Crystal  Symmetry  System  Functional  Remark  Result  observed
cadmium tin diphosphide (CdSnP2)  #160  [0001] axis strained uniaxially by -1.5%  GGA-PBEsol  -  ⟨ε⊥⟩ 0.354 %  -
Ru2TaTi  #225  -  GGA-PBEsol  without LO-TO splitting  ω_max(Γ) 219 cm-1  -
2H-WSe2  P63/mmc  -2.25% biaxial strain in the (0001) plane  PBE+D3(BJ)  -  lattice constant a 3.207 Å; unit cell dimension c 12.90 Å; density ρ 9.876 g/cm3; average nearest-neighbor distance ⟨dNN⟩ 2.524 Å; shortest bond length from Se to its first coordination sphere 2.524 Å; distance from selenium to the furthest atom in its first coordination sphere 2.524 Å  unstrained WSe2 (P63/mmc): a = 3.289, c = 12.988 Å, density 9.2 g/cm³
ordered W0.5Mo0.5N  #194  -  GGA-PBEsol  -  average volume per atom 9.9 Å³ per atom  -
tetragonal perovskite barium titanium oxide  -  -1% isotropic strain within the (001) plane  GGA-PBE  -  average volume per atom 13.5 Å³ per atom  unstrained BaTiO3 (P4mm): volume 12.81 Å³/atom (298 K, diffraction)
CuAuRe2O8  I-4  -  PBE+U  -  calculated minimum direct band gap 1.180 eV  -
CaFe2O6Zr  #155  -  GGA-PBEsol  -  density of states N(E) averaged over approximately EF ± 0.2 eV 0.503 states/eV per atom; spin polarization around the Fermi energy -66.53 %; maximum site-projected spin moment 2.511 Bohr magnetons  -
CdO  Fm-3m  -  GGA-PBE  -  density of states N(E) averaged over approximately EF ± 0.2 eV 0.040 states/eV per atom  -
cubic PbHfO3  Pm-3m  started as Pmmm  GGA-PBE  -  energy per atom referenced to the Pm-3m structure 0.00 meV per atom  -
ordered CdSe0.5Te0.5  #160  -  GGA-PBE  -  average volume per atom 33.5 Å³ per atom  -
yttrium dialuminide (YAl2)  #227  at 2 GPa  GGA-PBEsol  -  density of states N(E) averaged over approximately EF ± 0.2 eV 0.621 states/eV per atom  -
TaSbO5  P2/m  +2.4% biaxial strain in the (001) plane  GGA-PBE  -  lattice constant a 6.986 Å; lattice constant b 3.951 Å; unit cell dimension c 7.733 Å; density ρ 6.274 g/cm3; average nearest-neighbor distance ⟨dNN⟩ 1.962 Å; shortest bond length from O to its first coordination sphere 1.908 Å  -